| compound | space group | system | method | result | experimental value |
|---|---|---|---|---|---|
| hcp aluminium | - | +0.8% uniaxial strain along [0001] | r2SCAN | volume 16.1 Å³ per atom | unstrained Al (Fm-3m): volume 16.60 Å³/atom (diffraction) |
| TiRu4 | I4/m, no. 87 | - | HSE06 | density of states within about 0.2 eV of the Fermi level 0.879 states/eV per atom | - |